DFT results

crystal  symmetry  system  functional  remark  result  lab value
BiSn$_2$Ga  I$\bar{4}$2d  -  MACE-MPA-0 (machine-learned potential)  -  elastic stiffness constant C$_{44}$ 11.72 GPa; isotropic Poisson ratio (VRH) 0.387; longitudinal acoustic velocity (polycrystalline average) 2.806 km/s; polycrystalline transverse sound velocity 1.205 km/s; Debye temperature Θ$_D$ from the average sound velocity 125.1 K  -
Ni$_7$W  P$\bar{6}$m2  neutral Ni-site vacancy (site 1 of 3), 24-atom cell, W-rich  r²SCAN+SOC  doubtful: it includes the strain energy of another functional's geometry  energy of formation 1.36 eV  -
(100) Ru$_3$Cu$_2$O$_8$ surface  C2/m  4.7 Å film  r2SCAN meta-GGA  doubtful: the cells may be in different spin or electronic states, so their differences needn't come from the stated change  magnetic moment 0.04 Bohr magnetons per atom  -
RhNb$_5$Ta$_2$  I4/mmm  -  r2SCAN meta-GGA  -  D(E) averaged from about 0.4 eV below to about 0.4 eV above E$_F$ 0.797 states/eV per atom  -
Rh$_6$CaGe$_3$Sb  P$\bar{6}$m2  Sn-for-Ge substitution, 1 in 9  BEEF-vdW  doubtful: it includes the strain energy of another functional's geometry  energy of substitution 0.47 eV  -
BaPdP  P63/mmc  (11-20) surface, 6.2 Å film  r²SCAN+SOC  -  D(E) averaged from about 0.2 eV below to about 0.2 eV above E$_F$ 0.848 states/eV per atom  -
(11$\bar{2}$0) PtU surface  R$\bar{3}$m  7.1 Å film  HSE06 hybrid DFT  doubtful  work function φ 3.54 eV  -
W$_4$ZrO$_{12}$  I4/mmm  -  HSE06 hybrid DFT  -  D(E) averaged from about 0.4 eV below to about 0.4 eV above E$_F$ 0.173 states/eV per atom  -
Fr8Hg2As3P  Pm  -  HSE06 hybrid DFT  -  V/N 50.1 Å³/atom  -
(110) AlAuS$_2$ surface  P2/c  12.6 Å film  HSE06 hybrid DFT  -  IP 6.53 eV  -
Ta$_5$Se$_8$  C2/m  S-for-Se substitution (site 1 of 3), 1 in 16  HSE06 hybrid DFT  -  D(E) averaged from about 0.4 eV below to about 0.4 eV above E$_F$ 0.359 states/eV per atom  -
RuMnNbTi  P4mm  vanadium-for-Mn substitution, 1 in 8  DFT (PBEsol)  -  D(E) averaged from about 0.4 eV below to about 0.4 eV above E$_F$ 0.507 states/eV per atom  -
GaPt$_2$Pd$_4$La$_2$  C2/m  -  rMS-RPBEl  -  D(E) averaged from about 0.4 eV below to about 0.4 eV above E$_F$ 0.352 states/eV per atom  -
SnFe$_5$  P$\bar{3}$m1  -  HSE06 hybrid DFT  -  calculated VBM–CBM gap 0.00 eV  -
(010) ZnBe$_2$Te$_3$ surface  Cc  12.2 Å film  HSE06 hybrid DFT  -  calculated direct gap E$_g$,dir 2.906 eV  -
RuLa$_2$Ca  C2/m  -  PET-MAD-S 1.6 (machine-learned potential)  without LO-TO splitting  highest optical phonon frequency at Γ 179 1/cm  -
GaAgSc$_2$  P4/mmm  neutral Ag-on-Ga antisite, 32-atom cell, from the pure elements  r2SCAN meta-GGA  -  energy of formation 0.83 eV  -
GaIn$_4$P$_4$Sb  Imm2  -  DFT (PBEsol)  -  modulus of rigidity (Hill average) 29.69 GPa; E$_{VRH}$ 76.92 GPa; isotropic Poisson ratio (VRH) 0.295; empirically estimated Vickers hardness 4.484 GPa; longitudinal acoustic velocity (polycrystalline average) 4.537 km/s; polycrystalline transverse sound velocity 2.445 km/s  -
(10$\bar{1}$0) CoRh$_2$ surface  P$\bar{3}$m1  4.6 Å film  r²SCAN+rVV10  -  surface energy γ 2.77 J m⁻²  -
Hg$_5$CdS$_2$Te$_4$  P3m1  Sb-for-Te substitution (site 3 of 4), 1 in 12  DFT-LDA  doubtful: it includes the strain energy of another functional's geometry  energy of substitution 0.96 eV  -
AuMg$_3$N  Pm$\bar{3}$m  neutral Au-site vacancy, 40-atom cell  HSE06 hybrid DFT  -  D(E) averaged from about 0.4 eV below to about 0.4 eV above E$_F$ 0.269 states/eV per atom  -
Bi2O2Se  C2/c  -  r²SCAN+D4  -  V/N 19.8 Å³/atom  Bi2O2Se (I4/mmm): volume = 18.49 Å³/atom (diffraction)
Sn$_2$Te$_3$  R$\bar{3}$m  Se-for-Te substitution (3-fold site), 1 in 21  DFT-LDA  -  D(E) averaged from about 0.4 eV below to about 0.4 eV above E$_F$ 0.489 states/eV per atom  -
MnFe4Pt4Ni  P4mm  Ru substituting for Fe (site 2 of 4), 25% Ru  HSE06 hybrid DFT  not the ground state  D(E) averaged from about 0.4 eV below to about 0.4 eV above E$_F$ 0.378 states/eV per atom; spin polarization P close to the Fermi level -35.94 %; total spin moment per cell 19.16 μ_B; maximum site-projected spin moment 4.229 μ_B  -